Calculated properties

monoclinic Cd<sub>3</sub>Ni<sub>3</sub>Se<sub>4</sub> (No. 6), using the Ni<sub>3</sub>Cd<sub>3</sub>Te<sub>4</sub> cell parameters; DFT-PBEsol; nearest-neighbor distance averaged over all atoms 2.429 Å; mean radius of the first coordination shell around the selenium site 2.660 Å
cubic RuFe (No. 221), ε<sub>biax</sub> = +2% in the (001) plane; RPBE; electronic density of states near the Fermi level (within about 0.4 eV) 0.951 states/eV per atom; maximum spin magnetic moment on a single atom 2.586 Bohr magnetons
PbLaAlO4 (I4mm); SevenNet-0 (machine-learned potential); heat of formation -2.6 eV atom⁻¹
orthorhombic GeSi<sub>2</sub> (No. 74); DFT-PBEsol; volume 21 Å^3/atom
zinc-blende SiGe (No. 216), under uniaxial strain of -1% in the [111] direction; DFT-PBEsol; lowest zone-center optical phonon frequency (negative if imaginary) 411.1 1/cm
wurtzite ZnO (P63mc), at 10 GPa; HSE06@PBE; computed min. direct gap 2.620 eV [measured: ZnO (P63mc) at ambient pressure: band gap 3.25 eV]
monoclinic GaAuI<sub>4</sub> (No. 12), 3 GPa; PBE+D3(BJ); volume 30 Å^3/atom
trigonal Al<sub>3</sub>Ga<sub>5</sub>N<sub>8</sub> (No. 156), under uniaxial strain of -0.5% in the [1-100] direction; PET-MAD-S 1.6 (machine-learned potential); strain energy 0.234 meV atom⁻¹; uniaxial stress σ (positive in tension) -1.451 GPa
tetragonal YHF<sub>2</sub> (No. 123); DFT-PBE; electron band mass 1.91 m_0
VZrN2Cl (F222); DFT-r2SCAN (remark: doubtful); electronic density of states near the Fermi level (within about 0.4 eV) 0.398 states/eV per atom
monoclinic Mo<sub>2</sub>Nb<sub>3</sub>N<sub>5</sub> (No. 12); DFT-PBE; volume 11 Å^3/atom
tetragonal Pt<sub>2</sub>ThGe<sub>2</sub> (No. 139); DFT-r2SCAN; a-axis length 4.416 Å; unit-cell edge length c 9.852 Å; mass density 13.27 g/cm^3; nearest-neighbor distance averaged over all atoms 2.659 Å
monoclinic AlGa<sub>3</sub>O<sub>6</sub> (No. 8), under uniaxial strain of -1.5% in the [001] direction; DFT-PBEsol (remark: doubtful); direction-averaged hole mass m<sub>h</sub> (harmonic mean) 4.164 m_0
TiSiO4 (P-421m); r²SCANh; computed E<sub>g</sub> 3.0 eV
hexagonal WTiN<sub>2</sub> (No. 187), ε<sub>biax</sub> = +1% in the (0001) plane; PBEsol+SOC (remark: doubtful: the average over energy may be far from the value at the Fermi level itself, and can even change the other way); electronic density of states near the Fermi level (within about 0.2 eV) 0.492 states/eV per atom
hexagonal indium monotelluride (InTe) (No. 187); DFT (LDA) (remark: without LO-TO splitting); highest optical phonon frequency at Γ 209 1/cm
tetragonal In<sub>2</sub>NAs (No. 115); DFT-PBE; volume 22 Å^3/atom
CdSc2S4 (I-4); PET-OMAD-S+D3(BJ) (machine-learned potential); K<sub>0</sub> 27 GPa
cubic nickel monosilicide (NiSi) (No. 216); PET-OMat-S (machine-learned potential); relative energy E<sub>rel</sub> (reference: Pnma structure) 717.6 meV atom⁻¹
FeB-type titanium monosilicide (No. 62), ε<sub>biax</sub> = -1.5% in the (010) plane; DFT-PBEsol; a-axis length 6.355 Å; b-axis lattice constant 3.660 Å; unit-cell edge length c 4.890 Å; mass density 4.436 g/cm^3; nearest-neighbor distance averaged over all atoms 2.454 Å; shortest Ti nearest-neighbour distance 2.518 Å [measured: TiSi (Pnma): a = 6.55, b = 3.64, c = 4.99 Å (published cell of synthetic TiSi, on the paper's own axes); unstrained TiSi (Pnma): density 4.32 g/cm³ (X-ray)]
tetragonal Cu<sub>4</sub>LiPAs<sub>2</sub> (No. 123); DFT-PBEsol; heat of formation 0.0 eV atom⁻¹
3R-RhCuO<sub>2</sub>, ε<sub>biax</sub> = -1.5% in the (0001) plane; DFT-PBEsol; strain energy 3.808 meV atom⁻¹; average in-plane stress (tensile positive) -3.275 GPa
CsCl-type RhIn; MACE-MPA-0 (machine-learned potential); volume 17 Å^3/atom [measured: volume 16.32 Å³/atom (diffraction)]
trigonal magnesium germanium nitride (MgGeN<sub>2</sub>) (No. 156), under biaxial strain of +3% in the (0001) plane, other dimensions fixed; RPBE; strain energy 19.09 meV atom⁻¹; average in-plane stress (tensile positive) 7.253 GPa
hexagonal V<sub>2</sub>CO (No. 187); DFT-PBE; volume 9 Å^3/atom
RbMnH3 (Pm-3m); SevenNet-0 (machine-learned potential); volume 13 Å^3/atom
InAlS3 (P63/mmc); DFT (LDA); mass density 3.950 g/cm^3; nearest-neighbor distance averaged over all atoms 2.399 Å; a-axis length 3.909 Å; unit-cell edge length c 15.12 Å; mean radius of the first coordination shell around the sulfur site 2.492 Å
CuC<sub>2</sub>N<sub>2</sub>Te<sub>2</sub>, two-dimensional crystal; AM05; heat of formation 0.6 eV atom⁻¹
FeNiB2 (Pmc21), +1.6% uniaxial strain along [010]; DFT-PBEsol (remark: doubtful); electronic density of states near the Fermi level (within about 0.2 eV) 0.231 states/eV per atom
trigonal VTiZrN<sub>3</sub> (No. 156), ε<sub>biax</sub> = -1% in the (11-20) plane; DFT-PBEsol; electronic density of states near the Fermi level (within about 0.2 eV) 0.488 states/eV per atom; strain energy 3.570 meV atom⁻¹; average in-plane stress (tensile positive) -5.787 GPa
monoclinic W<sub>2</sub>AlHgO<sub>8</sub> (No. 15); DFT-PBEsol; average distance from the Hg site to its 6 nearest neighbors 2.436 Å
BiSb3Se2Te4, sheet, +0.5% uniaxial strain along a shortest lattice vector; PET-MAD-S 1.6 (machine-learned potential); strain energy 0.124 meV atom⁻¹; uniaxial stress (tension positive) 0.256 N/m